compound	symmetry	case	functional	remark	result	measured
trigonal Ge7Si	P3m1, no. 156	-	GFN1-xTB (tight binding)	-	shear modulus (Hill average) 34.13 GPa; Young's modulus (Hill average) 87.90 GPa; elastic constant C11 120.8 GPa; elastic constant C12 48.80 GPa; elastic constant C13 38.73 GPa; elastic constant C33 127.2 GPa	-
marcasite-type RuP2	Pnnm, no. 58	-	r2SCAN	doubtful	hole mass (harmonic mean over directions) 0.327 m_e	-
rhombohedral NaLiClI	R3m, no. 160	at 2 GPa	PBE	-	volume 23.5 Å³/atom	-
cubic ZrCu	Pm-3m, no. 221	+1.5% biaxial strain in the (001) plane, other dimensions held	CHGNet 0.3.0 (machine-learned potential)	-	energy relative to the unstrained cell 4.760 meV/atom; mean in-plane stress, positive in tension 2.855 GPa	-
trigonal BaSb2O6	P-31m, no. 162	-1.2% biaxial strain in the (11-20) plane	PBEsol	-	volume 15.5 Å³/atom	unstrained BaSb2O6 (P-31m): volume 15.59 Å³/atom (294 K, diffraction)
Cd2SeS	P-4m2	+0.75% biaxial strain in the (001) plane	PBEsol	-	energy relative to the unstrained cell 0.351 meV/atom; mean in-plane stress, positive in tension 0.346 GPa	-
triclinic YIn2Ga9N12	P1, no. 1	+3% biaxial strain in the (010) plane	PBE	-	lattice constant a 6.512 Å; lattice constant b 6.623 Å; lattice constant c 8.796 Å; density 5.736 g/cm³; mean distance to the nearest neighbour 2.006 Å; shortest distance from In to its first shell of neighbours 2.128 Å	-
rhombohedral HfZrC2	R-3m, no. 166	-0.5% biaxial strain in the (0001) plane	PBEsol	-	volume 12.4 Å³/atom	-
L12 Pt3Sn	-	-	PBE	-	density of states within about 0.2 eV of the Fermi level 0.298 states/eV per atom; mean Fermi velocity 2.996 10⁵ m/s; shear modulus (Hill average) 59.84 GPa; Young's modulus (Hill average) 163.2 GPa; elastic constant C11 265.6 GPa; elastic constant C12 166.0 GPa	-
orthorhombic B3Sb2As	Imm2, no. 44	-0.75% biaxial strain in the (001) plane	PBEsol	-	volume 16.2 Å³/atom	-
rhombohedral NiTiO3	R3c, no. 161	-1% biaxial strain in the (0001) plane	rigid-ion Morse (force field)	-	energy relative to the unstrained cell 2.633 meV/atom; mean in-plane stress, positive in tension -4.197 GPa	-
antiperovskite La3AlC	-	-	LDA+SOC	-	theoretical band gap 0.00 eV	-
AgGaSeTe	Cc	+1.2% biaxial strain in the (001) plane	PBEsol	-	lattice constant a 8.720 Å; lattice constant b 8.720 Å; lattice constant c 7.098 Å; density 5.878 g/cm³; mean distance to the nearest neighbour 2.533 Å; shortest distance from Se to its first shell of neighbours 2.445 Å	-
rhombohedral TiCu	R-3m, no. 166	-	PET-OMat-S (machine-learned potential)	-	elastic constant C11 134.7 GPa; elastic constant C12 87.73 GPa; elastic constant C13 88.41 GPa; elastic constant C33 214.8 GPa; elastic constant C44 35.40 GPa	-
tetragonal Mn3Fe2Ni5	P4/mmm, no. 123	+1.5% biaxial strain in the (001) plane	PBE	-	strain normal to the (001) plane -1.695 %	-
tetragonal K2IrMoO6	P4/mmm, no. 123	-	PBE	-	density 6.255 g/cm³; mean distance to the nearest neighbour 2.109 Å; lattice constant a 3.962 Å; lattice constant c 7.820 Å; mean distance from the Ir site to its 6 nearest neighbours 1.992 Å	-